At the r²SCAN+D3 level, Heusler Pd2ZrAl shows a lattice parameter along the a axis of 6.389 Å. As measured, it has a = 6.39 Å (L2_1, polycrystal, powder XRD Rietveld). At the revPBE+D3 level, TmFeO3 (space group Pnma) shows a static k value of 47. At the vdW-DF2 level, hexagonal WC (space group P-6m2) shows an average volume per atom of 11 A^3/atom. When it is measured, the volume is 10.38 Å³/atom (300 K, diffraction). At the revPBE level, L12 Zr3Al shows a formation energy per atom of -0.3 eV per atom. According to PBE+D3, C15 LaRh2 (space group Fd-3m, #227) has a lattice parameter along the a axis of 7.605 Å. Measurements on LaRh2 (Fd-3m) find a = 7.646 Å (C15, X-ray diffraction). At the rev-vdW-DF2 level, calcium magnesium silicide (space group Pnma, #62) shows an average volume per atom of 23 A^3/atom. When CaMgSi (Pnma) is measured, the volume is 22.93 Å³/atom (296 K, diffraction). At the HSE level, AlB2-type CrB2 (space group P6/mmm) shows a B0 of 240 GPa. As measured, it has a bulk modulus of 230 GPa (powder, high-pressure X-ray diffraction). According to HSEsol, siderite (FeCO3) (space group R-3c) has a computed minimum direct energy gap of 3.51 eV. According to LAK, jadarite NaLiHSiB3O8 has an average volume per atom of 10 A^3/atom. In experiments on NaLiHSiB3O8 (P21/c), the volume is 9.90 Å³/atom (298 K, diffraction). At the OFR2 level, spinel cadmium chromium selenide shows a lattice parameter along the a axis of 10.708 Å. When it is measured, a = 10.731 Å (diffraction). According to revPBE, KAg11V4O16 (space group Pbca, #61) has a formation energy per atom of -1.1 eV per atom. According to rev-vdW-DF2, orthorhombic perovskite lanthanum gallate has a single-crystal elastic constant C33 of 294 GPa, a single-crystal elastic constant C44 of 92.5 GPa and a single-crystal elastic constant C66 of 95.2 GPa. At the optB88-vdW level, Os (space group P63/mmc) shows a B0 of 394 GPa. In experiments on it, the bulk modulus is 405.2 GPa (300 K). According to GGA-PBE, CdCl2-type nickel chloride has a formation energy per atom of -0.7 eV per atom. In experiments on NiCl2 (R-3m), the formation enthalpy is -305.3 kJ/mol (298 K). At the revPBE+D3 level, lithium iodide (space group Fm-3m, #225) shows a formation energy per atom of -1.3 eV per atom. As measured, LiI (Fm-3m) has a formation enthalpy of -271 kJ/mol, or -1.4 eV/atom (cubic). At the HSE06+D3 level, perovskite yttrium orthoferrite shows a high-frequency dielectric constant of 4.97.